{"compound": "Li3BN2", "space_group": "P42/mnm", "method": "hybrid DFT (HSE06)", "calculated minimum direct band gap [eV]": 5.25}
{"compound": "CsSnTeSe₂", "space_group": "P1̄, No. 2", "method": "hybrid DFT (HSE06)", "calculated minimum direct band gap [eV]": 1.47, "calculated fundamental gap including spin–orbit effects [eV]": 1.15}
{"compound": "Sr₃Ir₂O₉", "space_group": "R3̄c, No. 167", "method": "hybrid DFT (HSE06)", "calculated minimum direct band gap [eV]": 2.24}
{"compound": "Rb₂RuONI₅", "space_group": "Pnma, No. 62", "method": "hybrid DFT (HSE06)", "calculated minimum direct band gap [eV]": 2.26}
{"compound": "Sr₂Zr₇O₁₆", "space_group": "R3̄, No. 148", "method": "hybrid DFT (HSE06)", "calculated minimum direct band gap [eV]": 5.83, "calculated fundamental gap including spin–orbit effects [eV]": 5.67}
{"compound": "hexagonal GeSb₂Te₄", "space_group": "R3̄m, No. 166", "method": "r2SCAN+rVV10", "calculated minimum direct band gap [eV]": 0.37}
{"compound": "Sr₁₁Cd₆Sb₁₂", "space_group": "C2/m, No. 12", "method": "hybrid DFT (HSE06)", "calculated minimum direct band gap [eV]": 0.83, "calculated fundamental gap including spin–orbit effects [eV]": 0.66}
{"compound": "ordered HfSe₁.₅S₁.₅", "space_group": "Pm, No. 6", "method": "hybrid DFT (HSE06)", "calculated minimum direct band gap [eV]": 1.37}
{"compound": "Cu2MgSnTe4", "space_group": "I-42m", "method": "r2SCANh", "calculated minimum direct band gap [eV]": 0.95, "density [g/cc]": 5.42, "decomposition energy (negative if stable) [meV per atom]": 9}
{"compound": "Ag4Hg3Sn2Se9", "space_group": "P1", "method": "HSE06+D3", "calculated minimum direct band gap [eV]": 0.87, "calculated fundamental gap including spin–orbit effects [eV]": 0.81, "density [g/cc]": 6.93, "decomposition energy (negative if stable) [meV per atom]": 33}
{"compound": "Sr₅Mn₅O₁₃", "space_group": "P4/m, No. 83", "method": "r2SCAN+U", "calculated minimum direct band gap [eV]": 1.13, "calculated fundamental gap including spin–orbit effects [eV]": 1.11}
{"compound": "In₂GeSe", "space_group": "I4̄2d, No. 122", "method": "hybrid DFT (HSE06)", "calculated minimum direct band gap [eV]": 0.42, "calculated fundamental gap including spin–orbit effects [eV]": 0.32}
{"compound": "SrGd2BeO5", "space_group": "Pnma", "method": "hybrid DFT (HSE06)", "calculated minimum direct band gap [eV]": 4.75}
{"compound": "hexagonal InGaO₃", "experimental value": "InGaO3 (β-Ga2O3 type, C2/m): band gap 3.3 eV (approximate)", "method": "HSE06+D3", "calculated minimum direct band gap [eV]": 3.70, "calculated fundamental gap including spin–orbit effects [eV]": 3.46, "density [g/cc]": 6.86, "decomposition energy (negative if stable) [meV per atom]": -7}
{"compound": "BaAg₂Te₂", "space_group": "Pnma, No. 62", "method": "hybrid DFT (HSE06)", "calculated minimum direct band gap [eV]": 1.47, "calculated fundamental gap including spin–orbit effects [eV]": 1.31}
{"compound": "γ-Ti3O5", "space_group": "C2/c", "experimental value": "Ti3O5 (C2/m): band gap 0.3 eV (single crystal, 295 K, onset of optical conductivity from polarized reflectivity)", "method": "hybrid DFT (HSE06)", "calculated minimum direct band gap [eV]": 0.81}
{"compound": "Sm₃SbO₃", "space_group": "C2/m, No. 12", "method": "hybrid DFT (HSE06)", "remark": "4f levels left out", "calculated minimum direct band gap [eV]": 1.49}
{"compound": "NdPS", "space_group": "Pnma, No. 62", "method": "hybrid DFT (HSE06)", "remark": "4f levels left out", "calculated minimum direct band gap [eV]": 1.20, "calculated fundamental gap including spin–orbit effects [eV]": 0.78}
{"compound": "GaAlTe₂Se", "space_group": "Cc, No. 9", "method": "hybrid DFT (HSE06)", "calculated minimum direct band gap [eV]": 1.91, "density [g/cc]": 4.81}
{"compound": "ordered Mg₀.₂Hg₀.₈Te", "space_group": "I4̄, No. 82", "method": "hybrid DFT (HSE06)", "calculated minimum direct band gap [eV]": 0.63}
{"compound": "Hg₂CdSe₂S", "space_group": "Cmc2₁, No. 36", "method": "hybrid DFT (HSE06)", "calculated minimum direct band gap [eV]": 0.62, "calculated fundamental gap including spin–orbit effects [eV]": 0.54}
{"compound": "Sr₂GdRuO₆", "space_group": "P2₁/c, No. 14", "method": "hybrid DFT (HSE06)", "calculated minimum direct band gap [eV]": 2.36, "calculated fundamental gap including spin–orbit effects [eV]": 2.35}
{"compound": "Bi2WO6", "space_group": "Aea2", "experimental value": "Bi2WO6 (Pca21): density 9.5 g/cm³", "method": "hybrid DFT (HSE06)", "calculated minimum direct band gap [eV]": 3.55, "calculated fundamental gap including spin–orbit effects [eV]": 3.52, "density [g/cc]": 9.11, "decomposition energy (negative if stable) [meV per atom]": -37}
{"compound": "Sr₂ZnAsN", "space_group": "P2₁/m, No. 11", "method": "hybrid DFT (HSE06)", "calculated minimum direct band gap [eV]": 1.60}